Simulation summary

formula; symmetry; case; theory; remark; result; measured
LuTe; P-6m2; -; DFT-PBEsol; -; V/N 26.7 Å^3/atom; LuTe (Fm-3m): volume = 26.48 Å³/atom (diffraction)
ZrSeTe; P-3m1; -; rVV10; -; V/N 28.5 Å^3/atom; -
In4N2PSb; Cm; -; SevenNet-l3i5 (machine-learned potential); -; formation energy per atom 0.18 eV atom⁻¹; -
SnPb5S2Se4; C2/m; -; DFT-PBEsol; -; "arithmetic mean of the Voigt and Reuss shear moduli 30.86 GPa; Hill-averaged Young's modulus 78.17 GPa; maximum phonon frequency at Γ (simulation cell) 188.2 cm^-1; polycrystalline Poisson's ratio ν (Hill average) 0.267; longitudinal sound velocity vl (polycrystalline) 3.521 km/s; polycrystalline transverse sound velocity 1.986 km/s"; -
Ba2TiMnSe6; P-3m1; +1.5% biaxial strain parallel to (0001); DFT-r2SCAN; not the ground state; strain perpendicular to the (0001) plane -0.638 %; -
ordered Hg0.2Zn0.8Se0.4Te0.6; R3m; -2.4% strain applied along the [11-20] axis; DFT-r2SCAN; -; lowest zone-center optical phonon frequency (negative if imaginary) 17.75 cm^-1; -
SbScO3; R3m; -; DFT-PBEsol; -; V/N 14.5 Å^3/atom; -
Cd3Hg2Te5; R3m; -; PET-MAD-S 1.6+D3(BJ) (machine-learned potential); -; "lowest zone-center optical phonon frequency (negative if imaginary) 12.73 cm^-1; orientation-averaged phonon thermal conductivity at room temperature 1.217 W m-1 K-1; 300 K lattice thermal conductivity (LTC) transverse to the c axis 1.306 W m-1 K-1; isotropic average of the lattice thermal conductivity tensor at room temperature in the absence of isotopic disorder 1.224 W m-1 K-1"; -
Hf2TiS3Se3; P3m1; -; MACE-MPA-0 (machine-learned potential); doubtful: it includes the strain energy of another functional's geometry; formation energy per atom -1.36 eV atom⁻¹; -
FeOsRhGe; F-43m; -; LDA (VWN); -; "near-Fermi-level density of states (DOS, window half-width ≈ 0.2 eV) 0.972 states/eV per atom; average Fermi velocity 2.374 10⁵ m/s; spin polarisation near the Fermi level -42.58 %; largest single-site spin moment (m_max) 2.827 Bohr magnetons"; -
SrZnAs; C2/m; constrained to the SrZnP lattice; r²SCAN+SOC; -; theoretical minimum direct band gap 1.166 eV; -
CsScTe2; Ama2; -; DFT-PBEsol; -; "polycrystalline transverse sound velocity 0.928 km/s; Debye characteristic temperature from elastic data 85.28 K"; -
TaNi2Ga; Fm-3m; constrained to the HfNi2Ga lattice; DFT (LDA); -; "near-Fermi-level density of states (DOS, window half-width ≈ 0.2 eV) 0.557 states/eV per atom; average Fermi velocity 3.683 10⁵ m/s; largest single-site spin moment (m_max) 0.000 Bohr magnetons"; -
ordered Ge0.5Si0.5O2; Cmmm; -0.8% biaxial strain parallel to (010); WC; -; "E(ε) − E(0) 2.980 meV/atom; mean in-plane normal stress in the tension-positive convention -6.596 GPa"; -
RbKNaTiOF5; Imm2; -; DFT-HSE06; -; theoretical minimum direct band gap 6.225 eV; -
MnCo5P; P4/mmm; -; DFT-PBEsol; -; "elastic stiffness c13 181.1 GPa; elastic stiffness c33 396.9 GPa; elastic stiffness c44 165.8 GPa; largest single-site spin moment (m_max) 1.366 Bohr magnetons; polycrystalline Poisson's ratio ν (Hill average) 0.260; longitudinal sound velocity vl (polycrystalline) 7.259 km/s"; -
WRhPt; Imm2; -; DFT-r2SCAN; -; "e-ph coupling constant 0.422; mean free path le of conduction electrons at room temperature 8.438 nm"; -
CuNiGe4; R-3m; -; AM05; -; formation energy per atom -0.08 eV atom⁻¹; -
ordered Cd0.4Mg0.6S0.4Te0.6; R3m; -; DFT-HSE06; -; "unit-cell parameter a 4.381 Å; lattice constant c 54.18 Å; ρ 4.120 g/cm3; ⟨dNN⟩ 2.654 Å; shortest Te–neighbor distance in the first coordination shell 2.742 Å; maximum distance from Te to its first-shell neighbors 2.795 Å"; -
LuScIn4S8; C2/m; -3% biaxial strain parallel to (010); PET-OMAD-S (machine-learned potential); without LO-TO splitting; highest-frequency Γ mode without LO–TO splitting 300 cm^-1; -
SrZn2Cl5F; Cm; -; SevenNet-0+D3(BJ) (machine-learned potential); -; maximum phonon frequency at Γ (simulation cell) 369.2 cm^-1; -
MgIn2GeN4; I-42m; -; TM; -; hole conductivity effective mass (directional harmonic mean) 0.270 m0; -
CsCdTlCl6; P312; -; r²SCAN+rVV10; -; V/N 33.8 Å^3/atom; -
ordered LaSe0.75S0.25; Pm-3m; constrained to the Y4Se3S lattice; DFT-HSE06; doubtful: the k-mesh, or the interpolation on it, may be too coarse; near-Fermi-level density of states (DOS, window half-width ≈ 0.2 eV) 0.501 states/eV per atom; -
FeCo2PdN; P4/mmm; +3.38% [110]/[001] shear strain; DFT-r2SCAN; -; theoretical band gap 0.00 eV; -
Ba2BiSbO6; R-3; -; GAM; -; theoretical band gap 2.10 eV; -
TiNb5N6; R32; -; DFT-HSE06; -; theoretical band gap 0.00 eV; -
IrPdCuAl; F-43m; -; HSEsol; -; theoretical band gap 0.00 eV; -
Ag5Pt; Cmmm; constrained to the Rh5Pt lattice; DFT-r2SCAN; without LO-TO splitting; highest-frequency Γ mode without LO–TO splitting 267 cm^-1; -
W2GaP; P4mm; -; SOGGA11; without LO-TO splitting; highest-frequency Γ mode without LO–TO splitting 293 cm^-1; -
Ti6ZnSi; P-6m2; -; DFT-PBEsol; -; K0 132 GPa; -
silver metagermanate (Ag2GeO3); Cc; -; DFT-r2SCAN; -; mean first-shell distance ⟨R⟩ for the Ag site 2.255 Å; -